{"formula": "monoclinic ordered In0.1Ga0.1Al0.8As0.4P0.6", "sg": "Pm, No. 6", "case": "(001) plane strained biaxially by -1.5%", "xc": "hybrid DFT (HSE06)", "cell volume per atom [Å³ per atom]": 21.4}
{"formula": "tetragonal W6PtRh", "sg": "P4/mmm, No. 123", "case": "uniaxial [001] strain of -1%", "xc": "DFT (r2SCAN)", "cell volume per atom [Å³ per atom]": 15.5}
{"formula": "monoclinic PdTe5", "sg": "C2/m, No. 12", "case": "(001) plane strained biaxially by +2%", "xc": "DFT (PBEsol)", "remark": "doubtful: it relaxed to a cell whose proportions differ from the given one's by over 8%", "cell volume per atom [Å³ per atom]": 27.9}
{"formula": "orthorhombic TiNi3Al5", "sg": "Imm2, No. 44", "xc": "DFT (r2SCAN)", "cell volume per atom [Å³ per atom]": 15.2}
{"formula": "hexagonal Zr3IrCoNiAl3", "sg": "P-6, No. 174", "case": "(0001) plane strained biaxially by +2.4%", "xc": "SevenNet-0 (machine-learned potential)", "cell volume per atom [Å³ per atom]": 16.7}
{"formula": "BaSrSn2Se4", "sg": "P2/m", "xc": "DFT (r2SCAN)", "cell volume per atom [Å³ per atom]": 30.9}
{"formula": "rhombohedral BaBi2Sc2S7", "sg": "R32, No. 155", "xc": "DFT (PBEsol)", "cell volume per atom [Å³ per atom]": 35.4}
{"formula": "tetragonal In2Sc3Ga2As7", "sg": "I4mm, No. 107", "xc": "DFT (PBEsol)", "cell volume per atom [Å³ per atom]": 20.6}
{"formula": "B2 cadmium oxide", "xc": "DFT (PBEsol)", "cell volume per atom [Å³ per atom]": 12.0, "lab value": "CdO (Fm-3m): volume = 12.94 Å³/atom (diffraction)"}
{"formula": "trigonal MoSnS2Te2", "sg": "P-3m1, No. 164", "xc": "BEEF-vdW", "cell volume per atom [Å³ per atom]": 24.7}
{"formula": "trigonal KMgBiI6", "sg": "P312, No. 149", "case": "(0001) plane strained biaxially by +1%", "xc": "DFT (r2SCAN)", "cell volume per atom [Å³ per atom]": 44.7}
{"formula": "orthorhombic Mg6ZnAl", "sg": "Cmmm, No. 65", "case": "Cmmm ordering", "xc": "DFT (r2SCAN)", "cell volume per atom [Å³ per atom]": 20.1}
{"formula": "tetragonal Ge2SiN4", "sg": "I-42d, No. 122", "case": "uniaxial [001] strain of +2%", "xc": "hybrid DFT (HSE06)", "cell volume per atom [Å³ per atom]": 10.7}
{"formula": "HfTaSe4", "sg": "P-3m1", "case": "+0.5% biaxial strain in the (0001) plane", "xc": "r2SCAN+D3(BJ)", "cell volume per atom [Å³ per atom]": 23.7}
{"formula": "monoclinic ScSbRu2O6", "sg": "C2/m, No. 12", "xc": "MACE-MPA-0 (machine-learned potential)", "cell volume per atom [Å³ per atom]": 11.8}
{"formula": "gamma-magnesium orthogermanate", "case": "under 7.5 GPa pressure", "xc": "hybrid DFT (HSE06)", "cell volume per atom [Å³ per atom]": 9.6, "lab value": "Mg2GeO4 (Fd-3m) at ambient pressure: volume = 10.01 Å³/atom (diffraction)"}
{"formula": "CuInSn6", "sg": "R-3", "xc": "DFT (PBEsol)", "cell volume per atom [Å³ per atom]": 25.3}
{"formula": "rhombohedral Pb4GeS2Se3", "sg": "R-3m, No. 166", "xc": "AM05+U", "cell volume per atom [Å³ per atom]": 26.0}
{"formula": "monoclinic Zr2Ir2Cu", "sg": "C2/c, No. 15", "xc": "HISS", "remark": "doubtful: it relaxed to a cell whose proportions differ from the given one's by over 8%", "cell volume per atom [Å³ per atom]": 17.2}
{"formula": "Sr3Ca3Pb10", "sg": "C2", "xc": "hybrid DFT (HSE06)", "cell volume per atom [Å³ per atom]": 32.4}
{"formula": "ZnTiBr6", "sg": "R-3", "xc": "DFT (PBEsol)", "cell volume per atom [Å³ per atom]": 25.4}
{"formula": "Mo3Al2C", "sg": "P4132", "case": "+1.5% biaxial strain in the (110) plane", "xc": "PET-MAD-S 1.6 (machine-learned potential)", "cell volume per atom [Å³ per atom]": 13.6}
{"formula": "trigonal W3VS6Se2", "sg": "P3m1, No. 156", "case": "under 4 GPa pressure", "xc": "r2SCAN+D3(BJ)-ATM", "cell volume per atom [Å³ per atom]": 17.4}
{"formula": "rock-salt InN", "sg": "Fm-3m", "xc": "PET-OMat-S (machine-learned potential)", "cell volume per atom [Å³ per atom]": 13.1, "lab value": "InN (P63mc): volume = 15.39 Å³/atom (diffraction)"}